First-principles data

CsCl-type BePd
functional: PBEsol
atomic volume: 10.9 Å³/atom
measured: volume 11.13 Å³/atom (diffraction)

GaAl2NSb2 (space group Cm)
functional: PET-MAD-S 1.6 (machine-learned potential)
atomic volume: 21.1 Å³/atom

NbMo (space group Pm-3m)
functional: MS2
atomic volume: 16.5 Å³/atom

TiWSi (space group P3m1)
functional: r2SCAN
atomic volume: 16.0 Å³/atom